Computed values

Crystal & Symmetry & Theory & Remark & Atomic volume [Å³ per atom] & experiment \\
\hline
rhombohedral Ba3Mg2HgB3O9F3 & R3 & PBE+D3 & doubtful: the cell isn't fully relaxed & 14.7 & - \\
hexagonal Li2MgPb & P63/mmc & PBEsol & - & 22.1 & Li2MgPb (Fm-3m): volume = 19.49 Å³/atom (diffraction) \\